## monoclinic YScSi2O7 (space group C2, monoclinic)
DFT-HSE06 results
calculated widest band gap in the vicinity of the Fermi level: 6.765 eV
calculated ε(lowest unoccupied) − ε(highest occupied): 6.765 eV

## SnSSe (space group P3m1), neutral Se vacancy (site 1 of 3), 36-atom cell
PBE+D3(BJ) results
calculated widest band gap in the vicinity of the Fermi level: 0.224 eV
calculated ε(lowest unoccupied) − ε(highest occupied): 0.224 eV
lab value: SnSSe (alloy, P-3m1): band gap = 1.59 eV (nanostructure, diffuse reflectance)

## WMo3S8 (space group Pmm2), neutral W-on-Mo antisite (site 3 of 3), 24-atom cell
optB88-vdW results
calculated widest band gap in the vicinity of the Fermi level: 0.775 eV
calculated ε(lowest unoccupied) − ε(highest occupied): 0.775 eV

## luzonite Al0.25Ga0.75As (space group P-43m, cubic), neutral Ga_{Al} center, 64-atom simulation cell
HSE06@PBE results
calculated widest band gap in the vicinity of the Fermi level: 1.572 eV
calculated ε(lowest unoccupied) − ε(highest occupied): 1.572 eV
lab value: Al0.25Ga0.75As (alloy, F-43m): band gap = 1.81 eV (film, 300 K, direct, reflectivity)

## rhombohedral ScInAl2S6 (space group R3, rhombohedral), Hg_{Al} center (site 1 of 2), site fraction 1/8
PBE0 results
calculated widest band gap in the vicinity of the Fermi level: 2.465 eV
total spin magnetic moment of the cell: 1 μB
maximum local spin moment: 0.095 μB

## orthorhombic BaTiO3 (space group Cmm2, orthorhombic), Cl_{O} center (6-fold site), doped at 1 in 18, biaxially strained by +2.4% in the (110) plane
HSE03 results
remark: doubtful: the moment doesn't fit the electron count, so bands are partly filled on this k-mesh
calculated widest band gap in the vicinity of the Fermi level: 2.841 eV
calculated ε(lowest unoccupied) − ε(highest occupied): 0.000 eV
total spin magnetic moment of the cell: 0.500 μB
maximum local spin moment: 0.199 μB
lab value: undoped BaTiO3 (P4mm): band gap = 3.05 eV (approximate value)

## beta-Si3N4, neutral Li_{i} center, 28-atom simulation cell
DFT-PBE results
calculated widest band gap in the vicinity of the Fermi level: 4.271 eV
calculated ε(lowest unoccupied) − ε(highest occupied): 0.000 eV
lab value: undoped Si3N4 (amorphous): band gap = 5.0 eV (stoichiometric)

## hexagonal ordered Ge1.5Si1.5N4 (space group P-6, hexagonal), neutral Si_{Ge} center, 28-atom simulation cell
DFT-PBE results
calculated widest band gap in the vicinity of the Fermi level: 3.092 eV
calculated ε(lowest unoccupied) − ε(highest occupied): 3.092 eV

## trigonal Zn6Te5Se (space group P31m, trigonal)
DFT-r2SCAN results
calculated widest band gap in the vicinity of the Fermi level: 1.635 eV
calculated ε(lowest unoccupied) − ε(highest occupied): 1.635 eV

## orthorhombic Sc2AlN3 (space group Cmc21, orthorhombic), B_{Al} center, site fraction 1/6
DFT-PBEsol results
calculated widest band gap in the vicinity of the Fermi level: 1.006 eV
calculated ε(lowest unoccupied) − ε(highest occupied): 1.006 eV

## monoclinic Sb6SSe2Te6 (space group Cm, monoclinic), neutral S_{i} center, 30-atom simulation cell
HSE06@PBE results
calculated widest band gap in the vicinity of the Fermi level: 0.638 eV
calculated ε(lowest unoccupied) − ε(highest occupied): 0.638 eV

## zinc-blende BeS (space group F-43m)
RPBE+D3 results
calculated widest band gap in the vicinity of the Fermi level: 4.121 eV
calculated ε(lowest unoccupied) − ε(highest occupied): 4.121 eV
lab value: band gap = 5.5 eV

## tetragonal ordered Hf0.75Zr0.25O2 (space group P-4m2, tetragonal), Ta_{Hf} center (site 1 of 2), 16.7% Ta doping
DFT-r2SCAN results
calculated widest band gap in the vicinity of the Fermi level: 3.842 eV
calculated ε(lowest unoccupied) − ε(highest occupied): 0.349 eV

## InGa3Se4 (space group P3m1), under -1% of biaxial strain in the (0001) plane
DFT-HSE06 results
calculated widest band gap in the vicinity of the Fermi level: 1.623 eV
calculated ε(lowest unoccupied) − ε(highest occupied): 1.623 eV

## SnGeSi6O16 (space group C2), neutral O vacancy (site 3 of 8), 24-atom cell
DFT (LDA) results
calculated widest band gap in the vicinity of the Fermi level: 3.683 eV
calculated ε(lowest unoccupied) − ε(highest occupied): 3.683 eV

## monoclinic AlB7N8 (space group Cm, monoclinic)
PBE0 results
calculated widest band gap in the vicinity of the Fermi level: 5.742 eV
calculated ε(lowest unoccupied) − ε(highest occupied): 5.742 eV

## rhombohedral ordered K0.5Na0.5SbO3 (space group R3, rhombohedral)
RPBE results
calculated widest band gap in the vicinity of the Fermi level: 2.771 eV
calculated ε(lowest unoccupied) − ε(highest occupied): 2.771 eV

## orthorhombic La2Ti2O7 (space group Cmc21, orthorhombic)
HSE03 results
calculated widest band gap in the vicinity of the Fermi level: 4.143 eV
calculated ε(lowest unoccupied) − ε(highest occupied): 4.143 eV
lab value: La2Ti2O7 (P21): optical gap = 4.0 eV

## rutile MgF2 (space group P42/mnm, tetragonal), O_{F} center, 6.25% O doping, -2.4% biaxial strain in the (001) plane
DFT-PBEsol results
calculated widest band gap in the vicinity of the Fermi level: 5.005 eV
calculated ε(lowest unoccupied) − ε(highest occupied): 1.224 eV
lab value: undoped MgF2 (P42/mnm): band gap = 12.4 eV (reflectance)

## Zn2SnGeO6 (space group R3)
r2SCAN+D3(BJ) results
calculated widest band gap in the vicinity of the Fermi level: 1.730 eV
calculated ε(lowest unoccupied) − ε(highest occupied): 1.730 eV

## triclinic ScGaGeSiO7 (space group P1, triclinic)
DFT-PBEsol results
calculated widest band gap in the vicinity of the Fermi level: 3.856 eV
calculated ε(lowest unoccupied) − ε(highest occupied): 3.856 eV

## MgCd2ZnS2O2 (space group Amm2)
DFT (LDA) results
calculated widest band gap in the vicinity of the Fermi level: 1.013 eV
calculated ε(lowest unoccupied) − ε(highest occupied): 1.013 eV

## rhombohedral Ga2InN3 (space group R3, rhombohedral), As_{N} center (site 1 of 4), site fraction 1/12
HSE06@PBE results
calculated widest band gap in the vicinity of the Fermi level: 1.571 eV
calculated ε(lowest unoccupied) − ε(highest occupied): 1.571 eV

## rutile HfO2
PBE0@PBE results
calculated widest band gap in the vicinity of the Fermi level: 6.582 eV
calculated ε(lowest unoccupied) − ε(highest occupied): 6.582 eV
lab value: HfO2 (phase not stated): band gap = 5.68 eV (approximate value)